Simulation summary

[PET-MAD-S 1.6 (machine-learned potential)] CdZnGa4O8 (F-43m), at 20 GPa: average volume per atom = 10.0 Å³ per atom
[PBE+D3(BJ)] AlBP2 (Amm2): average volume per atom = 18.7 Å³ per atom
[GGA-PBE] ordered Hf0.5Zr0.5O2 (Pc, no. 7), +1% (100) biaxial strain: average volume per atom = 11.6 Å³ per atom
[MACE-MPA-0 (machine-learned potential)] NbScPb2O6 (P4/mmm, no. 123): average volume per atom = 13.9 Å³ per atom
[PET-OMat-S (machine-learned potential)] MoTaZr2C4 (C2/m, no. 12), -1.5% (100) biaxial strain: average volume per atom = 11.6 Å³ per atom
[r²SCAN+D3(BJ)] Sn2ZnO3 (Cmm2), at 9 GPa: average volume per atom = 14.2 Å³ per atom
[PET-MAD-S 1.6 (machine-learned potential)] WGeSi (I4mm, no. 107): average volume per atom = 14.2 Å³ per atom
[GGA-PBEsol] TaNbP2 (Imm2): average volume per atom = 15.5 Å³ per atom
[r²SCAN+rVV10] TaLaO4 (P2/c, no. 13): average volume per atom = 13.7 Å³ per atom; vs observed: TaLaO4 (Cmc21): volume = 13.72 Å³/atom (diffraction)
[r²SCAN] Cu5FBr4 (I4/mmm, no. 139), at 6 GPa: average volume per atom = 17.2 Å³ per atom
[PET-OMAD-S (machine-learned potential)] In2Sc2YN5 (Cmcm, no. 63): average volume per atom = 12.4 Å³ per atom
[GFN1-xTB (tight binding)] ordered MoS1.25Se0.75 (P3m1, no. 156), +2.4% (0001) biaxial strain (remark: doubtful: it relaxed to a cell whose proportions differ from the given one's by over 8%): average volume per atom = 19.5 Å³ per atom
[SevenNet-l3i5 (machine-learned potential)] BiMg2 (I4/mmm, no. 139): average volume per atom = 25.7 Å³ per atom
[MACE-MPA-0 (machine-learned potential)] Hf3Ge3N8 (R-3m, no. 166): average volume per atom = 11.9 Å³ per atom
[GGA-PBE] AlGaO3 (Cm, no. 8), uniaxial strain ε = +4.5% along [100]: average volume per atom = 10.5 Å³ per atom
[GGA-PBEsol] double perovskite AgKCs2F6: average volume per atom = 19.2 Å³ per atom; vs observed: volume = 19.31 Å³/atom (diffraction)
[GGA-PBEsol] ordered Cd0.5Zn0.5Te (R3m, no. 160): average volume per atom = 31.0 Å³ per atom
[r²SCAN] Sn3CaSr2O9 (P4/mmm, no. 123), at 4.5 GPa: average volume per atom = 13.0 Å³ per atom
[PET-OMat-S (machine-learned potential)] gaspéite (NiCO3), uniaxial strain ε = +2% along [11-20]: average volume per atom = 9.4 Å³ per atom; vs observed: unstrained NiCO3 (R-3c): volume = 8.98 Å³/atom (diffraction)
[LDA] ScAgF4 (P4/mmm, no. 123): average volume per atom = 15.9 Å³ per atom
[MACE-MPA-0 (machine-learned potential)] WMo (Cmmm): average volume per atom = 15.9 Å³ per atom
[GGA-PBEsol] W (Im-3m): average volume per atom = 15.7 Å³ per atom; vs observed: volume = 15.85 Å³/atom (298 K, diffraction)
[GGA-PBE] ZnGeN2 (R3m): average volume per atom = 12.1 Å³ per atom; vs observed: ZnGeN2 (Pna21): volume = 11.40 Å³/atom (diffraction)
[r²SCAN+rVV10] NiPS3 (C2/m), +0.5% biaxial strain in the (001) plane: average volume per atom = 18.6 Å³ per atom
[PBE+D3(BJ)] P4O3S3 (C2, no. 5): average volume per atom = 18.4 Å³ per atom
[GGA-PBEsol] ordered GaP0.6As0.4 (R3m, no. 160): average volume per atom = 21.1 Å³ per atom
[r²SCAN] CdBa2GeO5 (Pmm2, no. 25): average volume per atom = 16.9 Å³ per atom
[optB88-vdW] WC-type MoP, +2.4% (0001) biaxial strain: average volume per atom = 15.3 Å³ per atom; vs observed: unstrained MoP (P-6m2): volume = 14.35 Å³/atom (diffraction)
[PET-OMAD-S+D3(BJ) (machine-learned potential)] GaRhLi2O4 (P-3m1, no. 164): average volume per atom = 11.0 Å³ per atom
[rSCAN] GaAg2 (P-62m, no. 189): average volume per atom = 16.7 Å³ per atom
[CHGNet 0.3.0 (machine-learned potential)] CrSrBaO3 (Imm2, no. 44) (remark: not the ground state; doubtful: it relaxed to a cell whose proportions differ from the given one's by over 8%): average volume per atom = 16.7 Å³ per atom
[GGA-PBE] zinc-blende GaP (F-43m): average volume per atom = 20.8 Å³ per atom; vs observed: volume = 20.24 Å³/atom (diffraction)